Simulation summary

| crystal | symmetry | system | method | remark | calculated E_gap [eV] | experimental value |
|---|---|---|---|---|---|---|
| Al5Cu3Ir2 | C2/m, no. 12 | - | DFT-HSE06 | - | 0.00 | - |
| AgAl5Co4 | P4/mmm, no. 123 | - | HISS | - | 0.00 | - |
| Pt5Cu | C2/m | (110) surface, 10.7 Å film | WC | - | 0.00 | - |
| CrMo2N4Ru(10-10) surface | P-3m1, no. 164 | 9.7 Å thick | HISS | - | 0.00 | - |
| Cu2ZnGeSe4 | I-4 | - | DFT-HSE06 | - | 1.08 | band gap 1.38 eV (powder, diffuse reflectance) |
| BaInTaO5 | C2/c | (110) surface, 11.0 Å film | DFT-HSE06 | - | 4.21 | - |
| Cu2SnTe2S | Cc | - | DFT-r2SCAN | - | 0.00 | - |
| NiZn3Zr2 | - | (10-10) thin film, film thickness ~9 Å, plane indexed on the ordered lattice, Hg replacing the outermost Zn atoms | HSE12 | - | 0.00 | - |
| Ga4AlN2AsP2 | Pm | - | DFT-HSE06 | - | 0.00 | - |
| melilite-type Be2O7SiY2(100) surface | - | 3.6 Å thick | DFT-HSE06 | - | 5.26 | - |
| Hf2N4NbZr(11-20) surface | R-3m, no. 166 | 6.3 Å thick | PBEsol+DMFT | - | 0.00 | - |
| Bi2CuTi4 | I4/mcm, no. 140 | - | DFT-r2SCAN | - | 0.00 | - |
| ZnIr2Sn2 | P-3m1 | - | SOGGA | - | 0.00 | - |
| CN2Zr6 | P-31m, no. 162 | - | DFT-HSE06 | - | 0.00 | - |
| CsF2(001) surface | I4/mmm, no. 139 | 17.8 Å thick | DFT-HSE06 | - | 0.00 | - |
| BaO6PtTe(11-20) surface | P312, no. 149 | 10.5 Å thick | DFT-PBEsol | doubtful: the cells may differ in a second way, such as a distortion that only some of them made, so their differences needn't come from the stated change | 0.51 | - |
| Al2B2N3As | Cm | (010) surface, 4.0 Å film | DFT-HSE06 | doubtful: a label or description may not fit the structure that was computed | 1.81 | - |
| bismuth oxyselenide | C2/c, no. 15 | - | DFT-PBEsol | - | 0.81 | - |
| NiSiV | Pnma, no. 62 | - | rev-vdW-DF2 | - | 0.00 | - |
| silver chloride(11-20) surface | R3m, no. 160 | 8.4 Å thick | WC | - | 1.81 | bulk AgCl (rock-salt, Fm-3m): band gap 3.2 eV (300 K, indirect) |
| titanium monosilicide(010) surface | Cmcm, no. 63 | 18.6 Å thick | vdW-DF2 | - | 0.00 | bulk TiSi (Pnma): band gap 0 eV (metallic, no gap) |
| Ag5Al | P-62m | (10-10) surface, 12.8 Å film | DFT-r2SCAN | - | 0.00 | - |
| stibnite antimony trisulfide | Pnma, no. 62 | - | HSE06+D3(BJ) | - | 1.83 | band gap 1.63 eV (300 K, direct) |
| Hf6Al2N | Fm-3m | (111) surface, 5.0 Å film | r²SCAN+SOC | - | 0.00 | - |